{"formula": "Mg2PtSi", "sg": "P63/mmc", "xc": "r²SCAN", "bulk modulus B [GPa]": 108}
{"formula": "Ce3ZrO8", "sg": "P4/mmm", "xc": "r²SCAN", "bulk modulus B [GPa]": 206}
{"formula": "Ta2PdSe", "sg": "C2/m", "xc": "r²SCAN", "bulk modulus B [GPa]": 175}
{"formula": "rubidium peroxide", "sg": "P63/mmc", "xc": "r²SCAN", "bulk modulus B [GPa]": 29}
{"formula": "PdGa2", "sg": "Fm-3m", "xc": "r²SCAN", "bulk modulus B [GPa]": 111}
{"formula": "LaPt5", "sg": "P6/mmm", "xc": "r²SCAN", "bulk modulus B [GPa]": 195}
{"formula": "Lu3RhAg2Sn3", "sg": "P-62m", "xc": "r²SCAN", "bulk modulus B [GPa]": 97}
{"formula": "UCo2Si2", "sg": "I4/mmm", "case": "nonmagnetic calculation", "xc": "r²SCAN", "bulk modulus B [GPa]": 193}
{"formula": "CdBeTe2", "sg": "Pna21", "xc": "r²SCAN", "bulk modulus B [GPa]": 49}
{"formula": "Y3C4S", "sg": "Immm", "xc": "r²SCAN", "bulk modulus B [GPa]": 115}
{"formula": "TiVRe2", "sg": "Fm-3m", "xc": "r²SCAN", "bulk modulus B [GPa]": 273}
{"formula": "Ta2WC2", "sg": "I4/mmm", "xc": "r²SCAN", "bulk modulus B [GPa]": 310}
{"formula": "Na2LiNbO4", "sg": "Pc", "xc": "r²SCAN", "bulk modulus B [GPa]": 50}
{"formula": "BiRhTe", "sg": "P213", "xc": "r²SCAN+rVV10", "bulk modulus B [GPa]": 108}
{"formula": "NaSr2Cu3As3", "sg": "P-62m", "xc": "r²SCAN+rVV10", "bulk modulus B [GPa]": 62}
{"formula": "VIr2", "sg": "Immm", "xc": "GGA-PBE", "bulk modulus B [GPa]": 299}
{"formula": "beta-dichromium nitride", "case": "nonmagnetic calculation", "xc": "GGA-PBE", "bulk modulus B [GPa]": 288, "measured": "Cr2N (P-31m): bulk modulus 275 GPa"}
{"formula": "BaRu4B4", "sg": "P42/n", "xc": "GGA-PBE", "bulk modulus B [GPa]": 198}
{"formula": "Y2Pd3Te3", "sg": "Imm2", "xc": "r²SCAN+rVV10", "bulk modulus B [GPa]": 74}
{"formula": "lithium beryllium silicate", "sg": "Pmn21", "xc": "r²SCAN", "bulk modulus B [GPa]": 118}
{"formula": "ScNbIn2", "sg": "P4/mmm", "xc": "r²SCAN", "bulk modulus B [GPa]": 102}
{"formula": "perovskite SrHfS3", "sg": "Pnma", "xc": "r²SCAN+rVV10", "bulk modulus B [GPa]": 81}
{"formula": "Ta3VCoOs3", "sg": "R-3m", "xc": "r²SCAN", "bulk modulus B [GPa]": 270}
{"formula": "LuHf2B6", "sg": "P6/mmm", "xc": "r²SCAN", "bulk modulus B [GPa]": 230}
{"formula": "CaNiGa2", "sg": "Cmcm", "xc": "r²SCAN", "bulk modulus B [GPa]": 67}
{"formula": "copper indium telluride", "sg": "I-42d", "xc": "r²SCAN+rVV10", "bulk modulus B [GPa]": 52, "measured": "bulk modulus 45 GPa (at room temperature)"}
{"formula": "BaIn2Te4", "sg": "Cccm", "xc": "r²SCAN+rVV10", "bulk modulus B [GPa]": 24}
{"formula": "GdBe2Si2", "sg": "I4/mmm", "xc": "r²SCAN", "bulk modulus B [GPa]": 100}
{"formula": "Ti2InB2", "sg": "P-6m2", "xc": "GGA-PBE", "bulk modulus B [GPa]": 147}
{"formula": "D1a WNi4", "xc": "GGA-PBE", "bulk modulus B [GPa]": 236}
{"formula": "Ti3Sn", "sg": "Cmcm", "case": "nonmagnetic calculation", "xc": "r²SCAN", "bulk modulus B [GPa]": 123}
{"formula": "Mg2BN2Br", "sg": "C2/m", "xc": "r²SCAN", "bulk modulus B [GPa]": 40}